crystal & symmetry & system & functional & result & lab value \\
\hline
cesium lithium indium chloride Cs$_2$LiInCl$_6$ & #225 & - & TPSS & theoretical lowest direct bandgap 3.041 eV & - \\
As$_2$BaO$_8$Si & #12 & - & HSE06 & theoretical lowest direct bandgap 5.760 eV & - \\
BrC$_3$N & #11 & at 4 GPa & DD-r2SCANH & theoretical lowest direct bandgap 5.172 eV & - \\
β-SeSn & #63 & +3% biaxial strain in the (001) plane, other dimensions held & M06-SX & theoretical lowest direct bandgap 1.105 eV & unstrained SeSn (orthorhombic layered, Pnma): smallest direct gap 1.06 eV (single crystal, 300 K, spectroscopic ellipsometry) \\
SnGe4SiN8 & I-4 & - & HSE06 & theoretical lowest direct bandgap 3.311 eV & - \\
C$_{10}$H$_9$BrClNO$_2$ & #4 & at 2 GPa & HSE06+D3 & theoretical lowest direct bandgap 4.863 eV; hole eff. mass (directional harmonic avg.) 3.321 mₑ & - \\
HfKLaO$_6$Ti & #216 & - & QSGW & theoretical lowest direct bandgap 4.934 eV & - \\
C8H6N2O2Te4 & P-1 & +3% biaxial strain in the (010) plane & HSEsol & theoretical lowest direct bandgap 0.453 eV & - \\